DFT results

| crystal | symmetry | functional | result | measured |
|---|---|---|---|---|
| Ni$_{3}$Cu$_{2}$ | #166 | r2SCAN | plasma frequency 6.40 eV; rms Fermi velocity 3.91 ×10⁵ m/s; resistivity times mean free path 6.33 ×10⁻¹⁶ Ω m²; lowest plasma frequency 5.83 eV; highest plasma frequency 6.66 eV; resistivity times mean free path along best axis 5.73 ×10⁻¹⁶ Ω m² | - |
| Mg$_{6}$Ag$_{5}$Ge | #10 | r2SCAN | plasma frequency 5.94 eV; rms Fermi velocity 9.00 ×10⁵ m/s; resistivity times mean free path 13.3 ×10⁻¹⁶ Ω m²; lowest plasma frequency 5.40 eV; highest plasma frequency 6.77 eV; resistivity times mean free path along best axis 10.5 ×10⁻¹⁶ Ω m² | - |
| YTaSn | #129 | r2SCAN | plasma frequency 3.29 eV; rms Fermi velocity 5.05 ×10⁵ m/s; resistivity times mean free path 24.7 ×10⁻¹⁶ Ω m²; lowest plasma frequency 2.03 eV; highest plasma frequency 3.77 eV; resistivity times mean free path along best axis 19.8 ×10⁻¹⁶ Ω m² | - |
| Ba2Ag5Sn3 | Ibam | r2SCAN | plasma frequency 2.61 eV; rms Fermi velocity 4.00 ×10⁵ m/s; resistivity times mean free path 31.4 ×10⁻¹⁶ Ω m²; lowest plasma frequency 2.48 eV; highest plasma frequency 2.81 eV; resistivity times mean free path along best axis 26.9 ×10⁻¹⁶ Ω m² | - |
| Zr$_{5}$TaRh$_{6}$ | #12 | r2SCAN | plasma frequency 3.56 eV; rms Fermi velocity 4.36 ×10⁵ m/s; resistivity times mean free path 17.9 ×10⁻¹⁶ Ω m²; lowest plasma frequency 2.26 eV; highest plasma frequency 4.57 eV; resistivity times mean free path along best axis 11.0 ×10⁻¹⁶ Ω m² | - |
| NbMnB$_{2}$ | #62 | r2SCAN | plasma frequency 2.35 eV; rms Fermi velocity 2.48 ×10⁵ m/s; resistivity times mean free path 23.5 ×10⁻¹⁶ Ω m²; lowest plasma frequency 1.99 eV; highest plasma frequency 2.55 eV; resistivity times mean free path along best axis 19.8 ×10⁻¹⁶ Ω m² | - |
| PdAuZn$_{5}$ | #123 | r2SCAN | plasma frequency 7.90 eV; rms Fermi velocity 11.6 ×10⁵ m/s; resistivity times mean free path 9.62 ×10⁻¹⁶ Ω m²; lowest plasma frequency 6.55 eV; highest plasma frequency 8.50 eV; resistivity times mean free path along best axis 8.51 ×10⁻¹⁶ Ω m² | - |
| KPtNpS$_{3}$ | #63 | r2SCAN | plasma frequency 1.43 eV; rms Fermi velocity 2.53 ×10⁵ m/s; resistivity times mean free path 67.2 ×10⁻¹⁶ Ω m²; lowest plasma frequency 0.02 eV; highest plasma frequency 2.36 eV; resistivity times mean free path along best axis 25.3 ×10⁻¹⁶ Ω m² | - |
| Ni$_{2}$AuZn$_{4}$ | #139 | r2SCAN | plasma frequency 5.61 eV; rms Fermi velocity 6.92 ×10⁵ m/s; resistivity times mean free path 11.5 ×10⁻¹⁶ Ω m²; lowest plasma frequency 4.18 eV; highest plasma frequency 6.20 eV; resistivity times mean free path along best axis 9.69 ×10⁻¹⁶ Ω m² | - |
| CaAu$_{8}$Al$_{4}$ | #139 | r2SCAN | plasma frequency 5.42 eV; rms Fermi velocity 8.33 ×10⁵ m/s; resistivity times mean free path 14.5 ×10⁻¹⁶ Ω m²; lowest plasma frequency 5.35 eV; highest plasma frequency 5.57 eV; resistivity times mean free path along best axis 13.6 ×10⁻¹⁶ Ω m² | - |
| V$_{3}$SiB$_{4}$ | #47 | r2SCAN | plasma frequency 3.28 eV; rms Fermi velocity 2.96 ×10⁵ m/s; resistivity times mean free path 14.9 ×10⁻¹⁶ Ω m²; lowest plasma frequency 2.43 eV; highest plasma frequency 4.04 eV; resistivity times mean free path along best axis 10.2 ×10⁻¹⁶ Ω m² | - |
| Ca$_{2}$AgGa$_{3}$ | #69 | r2SCAN | plasma frequency 4.49 eV; rms Fermi velocity 6.47 ×10⁵ m/s; resistivity times mean free path 17.0 ×10⁻¹⁶ Ω m²; lowest plasma frequency 3.95 eV; highest plasma frequency 5.38 eV; resistivity times mean free path along best axis 11.5 ×10⁻¹⁶ Ω m² | - |
| Zr$_{2}$CuZn$_{3}$ | #194 | r2SCAN | plasma frequency 3.69 eV; rms Fermi velocity 4.35 ×10⁵ m/s; resistivity times mean free path 16.8 ×10⁻¹⁶ Ω m²; lowest plasma frequency 3.02 eV; highest plasma frequency 3.98 eV; resistivity times mean free path along best axis 14.4 ×10⁻¹⁶ Ω m² | - |
| TiCr$_{3}$Al$_{2}$C$_{2}$ | #156 | r2SCAN | plasma frequency 2.31 eV; rms Fermi velocity 2.54 ×10⁵ m/s; resistivity times mean free path 25.3 ×10⁻¹⁶ Ω m²; lowest plasma frequency 0.64 eV; highest plasma frequency 2.79 eV; resistivity times mean free path along best axis 17.5 ×10⁻¹⁶ Ω m² | - |
| Sc$_{2}$Zr | #12 | r2SCAN | plasma frequency 2.46 eV; rms Fermi velocity 2.65 ×10⁵ m/s; resistivity times mean free path 22.8 ×10⁻¹⁶ Ω m²; lowest plasma frequency 2.05 eV; highest plasma frequency 2.94 eV; resistivity times mean free path along best axis 15.6 ×10⁻¹⁶ Ω m² | - |
| Hf$_{2}$NbCo$_{2}$ | #71 | r2SCAN | plasma frequency 3.84 eV; rms Fermi velocity 3.35 ×10⁵ m/s; resistivity times mean free path 12.0 ×10⁻¹⁶ Ω m²; lowest plasma frequency 3.40 eV; highest plasma frequency 4.37 eV; resistivity times mean free path along best axis 9.23 ×10⁻¹⁶ Ω m² | - |
| SrCu$_{4}$Ag | #216 | r2SCAN | plasma frequency 4.66 eV; rms Fermi velocity 5.01 ×10⁵ m/s; resistivity times mean free path 14.4 ×10⁻¹⁶ Ω m² | - |
| SrIr$_{2}$GeSi | #107 | r2SCAN | plasma frequency 4.07 eV; rms Fermi velocity 7.03 ×10⁵ m/s; resistivity times mean free path 21.5 ×10⁻¹⁶ Ω m²; lowest plasma frequency 3.57 eV; highest plasma frequency 4.91 eV; resistivity times mean free path along best axis 16.4 ×10⁻¹⁶ Ω m² | - |
| LaZrGe | #139 | r2SCAN | plasma frequency 2.90 eV; rms Fermi velocity 3.69 ×10⁵ m/s; resistivity times mean free path 23.4 ×10⁻¹⁶ Ω m²; lowest plasma frequency 1.68 eV; highest plasma frequency 3.34 eV; resistivity times mean free path along best axis 17.5 ×10⁻¹⁶ Ω m² | - |
| Tb$_{2}$Fe$_{17}$N$_{3}$ | #166 | r2SCAN | plasma frequency 1.98 eV; rms Fermi velocity 2.09 ×10⁵ m/s; resistivity times mean free path 30.2 ×10⁻¹⁶ Ω m²; lowest plasma frequency 1.87 eV; highest plasma frequency 2.19 eV; resistivity times mean free path along best axis 27.2 ×10⁻¹⁶ Ω m² | - |
| La$_{4}$Au | #139 | r2SCAN | plasma frequency 3.42 eV; rms Fermi velocity 3.85 ×10⁵ m/s; resistivity times mean free path 17.7 ×10⁻¹⁶ Ω m²; lowest plasma frequency 2.37 eV; highest plasma frequency 3.84 eV; resistivity times mean free path along best axis 14.5 ×10⁻¹⁶ Ω m² | - |
| Sr$_{3}$Ni$_{4}$Al$_{2}$ | #12 | r2SCAN | plasma frequency 3.52 eV; rms Fermi velocity 4.12 ×10⁵ m/s; resistivity times mean free path 17.8 ×10⁻¹⁶ Ω m²; lowest plasma frequency 1.84 eV; highest plasma frequency 4.87 eV; resistivity times mean free path along best axis 10.8 ×10⁻¹⁶ Ω m² | - |
| Sc$_{5}$Ge$_{2}$As | #140 | r2SCAN | plasma frequency 2.08 eV; rms Fermi velocity 2.08 ×10⁵ m/s; resistivity times mean free path 26.2 ×10⁻¹⁶ Ω m²; lowest plasma frequency 1.93 eV; highest plasma frequency 2.15 eV; resistivity times mean free path along best axis 24.9 ×10⁻¹⁶ Ω m² | - |
| Ti$_{2}$FeIn | #123 | r2SCAN | plasma frequency 3.08 eV; rms Fermi velocity 3.31 ×10⁵ m/s; resistivity times mean free path 18.2 ×10⁻¹⁶ Ω m²; lowest plasma frequency 2.34 eV; highest plasma frequency 3.39 eV; resistivity times mean free path along best axis 15.9 ×10⁻¹⁶ Ω m² | - |
| LaPt$_{3}$Al$_{6}$ | #11 | r2SCAN | plasma frequency 3.79 eV; rms Fermi velocity 5.33 ×10⁵ m/s; resistivity times mean free path 19.6 ×10⁻¹⁶ Ω m²; lowest plasma frequency 2.11 eV; highest plasma frequency 5.22 eV; resistivity times mean free path along best axis 10.3 ×10⁻¹⁶ Ω m² | - |
| Y$_{3}$CuAl$_{4}$ | #59 | r2SCAN | plasma frequency 2.53 eV; rms Fermi velocity 3.05 ×10⁵ m/s; resistivity times mean free path 25.7 ×10⁻¹⁶ Ω m²; lowest plasma frequency 2.26 eV; highest plasma frequency 2.78 eV; resistivity times mean free path along best axis 21.7 ×10⁻¹⁶ Ω m² | - |
| Mg$_{8}$Ir$_{2}$Pt | #71 | r2SCAN | plasma frequency 5.05 eV; rms Fermi velocity 6.84 ×10⁵ m/s; resistivity times mean free path 14.2 ×10⁻¹⁶ Ω m²; lowest plasma frequency 4.44 eV; highest plasma frequency 5.39 eV; resistivity times mean free path along best axis 12.3 ×10⁻¹⁶ Ω m² | - |
| PdRhTe6 | R-3 | r2SCAN+rVV10 | plasma frequency 3.93 eV; rms Fermi velocity 5.25 ×10⁵ m/s; resistivity times mean free path 18.2 ×10⁻¹⁶ Ω m²; lowest plasma frequency 3.50 eV; highest plasma frequency 4.68 eV; resistivity times mean free path along best axis 13.5 ×10⁻¹⁶ Ω m² | - |
| CaGa | #63 | r2SCAN | plasma frequency 4.17 eV; rms Fermi velocity 6.18 ×10⁵ m/s; resistivity times mean free path 18.6 ×10⁻¹⁶ Ω m²; lowest plasma frequency 2.37 eV; highest plasma frequency 6.15 eV; resistivity times mean free path along best axis 9.47 ×10⁻¹⁶ Ω m² | - |
| Zr$_{2}$NiBi | #11 | r2SCAN | plasma frequency 2.61 eV; rms Fermi velocity 2.87 ×10⁵ m/s; resistivity times mean free path 21.8 ×10⁻¹⁶ Ω m²; lowest plasma frequency 1.70 eV; highest plasma frequency 3.41 eV; resistivity times mean free path along best axis 13.0 ×10⁻¹⁶ Ω m² | - |
| AgAu | #51 | r2SCAN | plasma frequency 8.20 eV; rms Fermi velocity 13.5 ×10⁵ m/s; resistivity times mean free path 10.1 ×10⁻¹⁶ Ω m²; lowest plasma frequency 7.89 eV; highest plasma frequency 8.38 eV; resistivity times mean free path along best axis 9.73 ×10⁻¹⁶ Ω m² | Au0.5Ag0.5 (alloy, Fm-3m): plasma energy = 9.02 eV (film, Drude term of a Drude plus two-critical-point model) |
| ZrNi$_{4}$ | #12 | r2SCAN | plasma frequency 2.91 eV; rms Fermi velocity 2.14 ×10⁵ m/s; resistivity times mean free path 14.4 ×10⁻¹⁶ Ω m²; lowest plasma frequency 2.74 eV; highest plasma frequency 3.05 eV; resistivity times mean free path along best axis 13.7 ×10⁻¹⁶ Ω m² | - |